DFT results

B4Co4Gd (P42/nmc), uniaxial [110] strain of -1.2%; DFT (PBE); density of states N(E) averaged over approximately EF ± 0.4 eV 0.618 states/eV per atom; spin polarization near EF -0.74 %; highest spin moment of any atom 6.763 μB; ΔE vs. the undeformed cell 1.603 meV atom⁻¹; stress along the uniaxial loading direction (positive for tension) -4.440 GPa
CdSiTi2 (Pmmm); DFT (PBEsol); density of states N(E) averaged over approximately EF ± 0.4 eV 0.870 states/eV per atom
CoPW (Pnma), uniaxial [010] strain of -1%; AM05; density of states N(E) averaged over approximately EF ± 0.4 eV 0.619 states/eV per atom
kagome LuMn6Sn6; DFT (PBEsol); density of states N(E) averaged over approximately EF ± 0.4 eV 0.537 states/eV per atom; spin polarization near EF -18.38 %; highest spin moment of any atom 2.255 μB [measured: ordered moment 2.14 μB (for Mn, 2 K, neutron diffraction)]
MnS4Ti (P21/c); SCAN; density of states N(E) averaged over approximately EF ± 0.4 eV 0.434 states/eV per atom; spin polarization near EF 35.74 %; highest spin moment of any atom 3.040 μB
HfNbO8Zr2 (P2/m); rSCAN (remark: doubtful); density of states N(E) averaged over approximately EF ± 0.4 eV 0.334 states/eV per atom
WTaSi4 (Pmma); r2SCAN meta-GGA; density of states N(E) averaged over approximately EF ± 0.4 eV 0.470 states/eV per atom
MoSi8TiZr2 (Amm2); WC; density of states N(E) averaged over approximately EF ± 0.4 eV 0.458 states/eV per atom
Nb3O9Pb2Sn (P-3m1); DFT (PBEsol); density of states N(E) averaged over approximately EF ± 0.4 eV 0.358 states/eV per atom; Hill shear modulus 35.95 GPa; VRH Young's modulus 101.6 GPa; elastic tensor component C11 246.5 GPa; elastic tensor component C12 151.9 GPa; elastic tensor component C13 188.0 GPa
C5GeSi5Sn (Cm), +2% biaxial strain in (001), no Poisson relaxation; vdW-DF-cx; density of states N(E) averaged over approximately EF ± 0.4 eV 0.157 states/eV per atom
SSeTi (P3m1), at the lattice parameters of MoSSe; PBE+D3(BJ); density of states N(E) averaged over approximately EF ± 0.4 eV 0.511 states/eV per atom
Al8Co3Cu3Pt2 (Pmm2), ε_biax = +1.2% in the (001) plane; DFT (PBEsol); density of states N(E) averaged over approximately EF ± 0.4 eV 0.382 states/eV per atom; spin polarization near EF 0.39 %; highest spin moment of any atom 0.524 μB; ΔE vs. the undeformed cell 1.116 meV atom⁻¹; direction-averaged in-plane stress σip (positive for tension) 1.366 GPa
Al5As5GaP (P3m1); revPBE+D3; density of states N(E) averaged over approximately EF ± 0.4 eV 0.273 states/eV per atom
Mo3RuSi8 (Cmmm); DFT (PBE); density of states N(E) averaged over approximately EF ± 0.4 eV 0.350 states/eV per atom
PdNi2 (Immm), no spin; WC (remark: doubtful); density of states N(E) averaged over approximately EF ± 0.4 eV 2.070 states/eV per atom
C5Hf6 (C2/m), +2.4% biaxial strain in (001), no Poisson relaxation; AM05; density of states N(E) averaged over approximately EF ± 0.4 eV 0.243 states/eV per atom
NiSi8Ti7 (Pm), ε_biax = +2.4% in the (001) plane; DFT-LDA; density of states N(E) averaged over approximately EF ± 0.4 eV 0.634 states/eV per atom
Mo5N6Ta (P-6m2); vdW-DF-cx; density of states N(E) averaged over approximately EF ± 0.4 eV 0.501 states/eV per atom
MoTe2 (molybdenum ditelluride) (P21/m); DFT-LDA; density of states N(E) averaged over approximately EF ± 0.4 eV 0.371 states/eV per atom
AgInPBr (P2/m); r2SCAN meta-GGA; density of states N(E) averaged over approximately EF ± 0.4 eV 0.217 states/eV per atom
CrN4VW2 (Pmm2), uniaxial [100] strain of +1%; optB88-vdW; density of states N(E) averaged over approximately EF ± 0.4 eV 0.548 states/eV per atom
Mg2Pt (P6222); SCAN; density of states N(E) averaged over approximately EF ± 0.4 eV 0.329 states/eV per atom
Ru2CoNiSi8 (P2/m); DFT (PBEsol); density of states N(E) averaged over approximately EF ± 0.4 eV 0.377 states/eV per atom
HfSiCSn (P3m1); DFT (PBE); density of states N(E) averaged over approximately EF ± 0.4 eV 0.512 states/eV per atom